Simulation summary

formula; space group; case; functional; remark; result; expt.
Na4FeO3; Cc; +2% uniaxial strain along [001]; r²SCAN; -; "lattice constant a 10.85 Å; cell length b 5.724 Å; lattice constant c 8.355 Å; mass per unit volume 2.753 g/cm³; mean nearest-neighbor separation 2.078 Å; min. Fe–1NN distance 1.859 Å"; "Na4FeO3 (Cc): a = 10.967, b = 5.82, c = 8.224 Å (diffraction, on the paper's own axes); unstrained Na4FeO3 (Cc): density = 2.75 g/cm³ (single crystal)"
calcium fluoride; #225; -; GGA-PBEsol; -; calculated Eg^dir 7.504 eV; smallest direct gap = 11.7 eV (fluorite, single crystal, Γ15-Γ1 interband transition, above exciton peak, reflection spectra)
ordered CdSe0.25Te0.75; #25; -; TPSS; doubtful: it includes the strain energy of another functional's geometry; energy relative to the Cm phase -3.81 meV per atom; -
silica; #180; +0.5% uniaxial deformation along [0001]; rSCAN; -; calculated Eg^dir 6.359 eV; unstrained SiO2 (P42/mnm): optical gap = 8.75 eV (single crystal, 290 K, optical absorption threshold)
cesium lead iodide dibromide; #123; -; AM05; -; enthalpy of formation -1.4 eV per atom; -
titanium; #191; -; GGA-PBEsol; -; average vF 2.354 10⁵ m/s; -
cubic K2SiF6; Fm-3m; -0.8% uniaxial strain along [001]; GGA-PBE; -; static relative permittivity 6; -
Bi3SbSe3Te3; Cm; +2% biaxial strain in the (001) plane; r²SCAN; -; "lattice constant a 21.50 Å; cell length b 4.342 Å; lattice constant c 7.303 Å; mass per unit volume 6.750 g/cm³; mean nearest-neighbor separation 2.945 Å; min. Se–1NN distance 2.839 Å"; -
HfGe4SiN8; R3m; -; GGA-PBEsol; -; "mass per unit volume 7.041 g/cm³; mean nearest-neighbor separation 1.931 Å; lattice constant a 5.894 Å; lattice constant c 14.32 Å; Hf-site bond length averaged over the 4 nearest neighbours 2.002 Å"; -
ordered Ta0.5Nb0.5W; #10; -2% uniaxial deformation along [100]; vdW-DF-cx; -; density of states N(E) averaged over approximately EF ± 0.2 eV 0.644 states/eV per atom; -
HfNiGe; #129; -; GGA-PBE; -; enthalpy of formation -0.7 eV per atom; -
niobium; #225; -; LDA; -; volume 18 Å³/atom; Nb (Im-3m): volume = 18.56 Å³/atom (diffraction)
InAlSb2; R3m; -0.75% biaxial strain in the (0001) plane; SCAN; -; CBM effective mass 0.04 m0; -
ZrSi2; Fddd; -; PET-MAD-S 1.6 (machine-learned potential); without LO-TO splitting; ω_max(Γ) 348 cm^-1; -
ordered Zr0.5Ti0.5C; #187; -; GGA-PBE; -; density of states N(E) averaged over approximately EF ± 0.2 eV 0.135 states/eV per atom; -
B1 hafnium nitride; -; +2.4% isotropic strain within the (001) plane; optB88-vdW; -; volume 12 Å³/atom; unstrained HfN (Fm-3m): volume = 11.53 Å³/atom (diffraction)
Co2P; Fm-3m; +0.75% biaxial strain in the (001) plane; GGA-PBEsol; -; "density of states N(E) averaged over approximately EF ± 0.2 eV 0.528 states/eV per atom; average vF 4.845 10⁵ m/s; strain energy 2.014 meV per atom; mean in-plane stress (negative in compression) 3.819 GPa"; -
Cs2CuF6; #225; -1% uniaxial deformation along [111]; vdW-DF-cx; -; total magnetic moment per atom 0.0 μB per atom; -
Sn2Te3S; Cm; +3% biaxial strain in the (010) plane; rev-vdW-DF2; -; "density of states N(E) averaged over approximately EF ± 0.4 eV 0.525 states/eV per atom; mean in-plane stress (negative in compression) 0.933 GPa"; -
Pb3S2Se; #139; +1% uniaxial deformation along [001]; PET-OMAD-S (machine-learned potential); -; "strain energy 1.026 meV per atom; axial stress under uniaxial loading (tensile positive) 1.208 GPa"; -
TiCoCl6; #146; -; optB88-vdW; -; calculated Eg 0.0 eV; -
sinoite (disilicon dinitride oxide); -; +2% uniaxial deformation along [100]; HSE; -; calculated Eg 6.3 eV; -
ZnTe; F-43m; -0.5% biaxial strain in the (001) plane; Stillinger-Weber (force field); -; "strain energy 0.304 meV per atom; mean in-plane stress (negative in compression) -0.343 GPa"; -
selenium; #221; -; PET-OMAD-S (machine-learned potential); -; "Hill shear modulus 13.45 GPa; Hill-averaged Young's modulus 38.10 GPa; elastic stiffness constant C11 107.0 GPa; elastic stiffness constant C12 60.69 GPa; elastic stiffness constant C44 9.20 GPa"; Se (amorphous): shear modulus = 3.7 GPa, Young's modulus = 10 GPa